ordered AlAs0.5Sb0.5 in No. 160, (11-20) slab, 4.2 Å film by PBE0@PBE -> ionization potential 6.1 eV
Hg in Im-3m by WC -> volume 24 Å³/atom [lab value: Hg (P21/c): volume = 45.13 Å³/atom (diffraction)]
GaAlNAs in No. 156 by AM05 -> density of states within about 0.2 eV of the Fermi level 0.102 states/eV per atom
Sr2TiSnO6 in I4/m by DFT (PBE) (remark: doubtful: it includes the strain energy of another functional's geometry) -> formation energy -2.6 eV/atom